With PET-OMAD-S (machine-learned potential), we obtain for Zr₂Y₂O₅Se₂ in I4/mmm (under an applied pressure of 4 GPa) a mean atomic volume of 16.5 Å^3/atom. With PBE, we obtain for SnC in P63mc (-0.8% uniaxial strain along [1-100]) a mean atomic volume of 16.4 Å^3/atom. With PBE+D3(BJ), we obtain for In2SbBr in Cm a mean atomic volume of 32.9 Å^3/atom. Calculations on anatase TiO₂ in I4₁/amd (uniaxial strain ε = +2% along [110]) with SCAN yield a mean atomic volume of 11.4 Å^3/atom. In the lab, unstrained TiO2 (I41/amd) shows a volume of 11.36 Å³/atom (diffraction). Calculations on Mg₆Sb₃As in R-3m (under an applied pressure of 1 GPa) with SevenNet-0 (machine-learned potential) yield a mean atomic volume of 27.1 Å^3/atom. Calculations on NbTaP₄ in Cm (uniaxial strain ε = +1.2% along [100]) with WC yield a mean atomic volume of 15.9 Å^3/atom. Calculations on Sr2ZrSnO6 in P4/m with rigid-ion Morse (force field) yield a mean atomic volume of 13.8 Å^3/atom. Calculations on SnCdPtCa in Amm2 ((010)-plane biaxial strain: -1.5%) with MACE-MPA-0 (machine-learned potential) yield a mean atomic volume of 22.5 Å^3/atom. Calculations on SnGeSi₂O₈ in P3 with MACE-MPA-0+D3(BJ) (machine-learned potential) yield a mean atomic volume of 18.3 Å^3/atom. With LDA, we obtain for AuO₂ in Fmmm ((001)-plane biaxial strain: -3%) a mean atomic volume of 13.6 Å^3/atom. Calculations on InScN₂ in R-3m (under an applied pressure of 4 GPa) with PBEsol yield a mean atomic volume of 11.6 Å^3/atom. With PET-OMAD-S (machine-learned potential), we obtain for AlP in P-6m2 a mean atomic volume of 16.5 Å^3/atom. Calculations on Ti₂SrBaO₆ in Fm-3m (uniaxial strain ε = -1.6% along [001]) with PBE yield a mean atomic volume of 12.6 Å^3/atom. With PBEsol, we obtain for Sb₂WO₆ in Aea2 ((010)-plane biaxial strain: -2%) a mean atomic volume of 13.4 Å^3/atom. Experimentally, unstrained Sb2WO6 (P-1) has a volume of 14.04 Å³/atom (295 K, diffraction). With optB88-vdW, we obtain for Zn₃SSe₂ in I-4m2 a mean atomic volume of 22.8 Å^3/atom. Calculations on MoCrCa₂O₈ in I-4m2 with r2SCAN (remark: doubtful) yield a mean atomic volume of 14.4 Å^3/atom. With LDA, we obtain for B2 ZnAu in Pm-3m (under an applied pressure of 15 GPa) a mean atomic volume of 13.8 Å^3/atom. As measured, ZnAu (Pm-3m) at ambient pressure has a volume of 15.58 Å³/atom (diffraction). With rev-vdW-DF2, we obtain for ReSTe in Pm a mean atomic volume of 21.5 Å^3/atom. As measured, ReSTe (F-43m) has a volume of 21.19 Å³/atom (diffraction). With PBEsol, we obtain for TlCsF₂ in P4/mmm a mean atomic volume of 23.8 Å^3/atom. With PBEsol, we obtain for Ru₂ZrBa₃O₉ in P6₃/mmc ((0001)-plane biaxial strain: -1.2%) a mean atomic volume of 13.4 Å^3/atom. Measurements on unstrained Ru2ZrBa3O9 (P63/mmc) find a volume of 13.76 Å³/atom (diffraction). With vdW-DF-C09, we obtain for Ti₂ZrPb₃O₉ in Pmm2 ((010)-plane biaxial strain: +2%) a mean atomic volume of 13.5 Å^3/atom. Calculations on SnMg₂SiN₄ in I-4 (uniaxial strain ε = +1.5% along [100]) with PBE yield a mean atomic volume of 12.7 Å^3/atom. With PBEsol, we obtain for B2 MgGd in Pm-3m a mean atomic volume of 27.0 Å^3/atom. When it is measured, the volume is 27.96 Å³/atom (diffraction). Calculations on damiaoite (In₂Pt) with PET-OMAD-S (machine-learned potential) yield a mean atomic volume of 21.6 Å^3/atom. Measurements on In2Pt (Fm-3m) find a volume of 21.37 Å³/atom (diffraction). With optB88-vdW, we obtain for Pt₆MoNb in P-6m2 a mean atomic volume of 15.8 Å^3/atom. Calculations on GeSi₂ in Cm with PBE yield a mean atomic volume of 23.3 Å^3/atom. Calculations on Ga₄InP₄Sb in R3m (uniaxial strain ε = -1% along [0001]) with r2SCAN yield a mean atomic volume of 22.8 Å^3/atom. Calculations on SiNb₂N₃ in P-3m1 with PBE yield a mean atomic volume of 9.8 Å^3/atom. Calculations on NiCo₄Fe₃ in Amm2 with MEAM (force field) yield a mean atomic volume of 11.4 Å^3/atom. Calculations on Hf3ZrO8 in P-42m with PBEsol yield a mean atomic volume of 10.9 Å^3/atom. Calculations on Eu₂STe in P4/mmm with PBE yield a mean atomic volume of 30.4 Å^3/atom. With PBE, we obtain for Li2NbBiO6 in R3 a mean atomic volume of 12.5 Å^3/atom.